Simulation summary

NbPtSn (F-43m) | r²SCAN | bulk modulus 160 GPa
B4 MgSe | r²SCAN | bulk modulus 50 GPa [measured: MgSe (Fm-3m): bulk modulus = 62.8 GPa (powder, energy-dispersive X-ray diffraction under pressure)]
InSnBr3 (Pnma) | r²SCAN | bulk modulus 19 GPa
triclinic Ba₃PtV₄(PO₄)₈ (P1) | r²SCAN+U | bulk modulus 63 GPa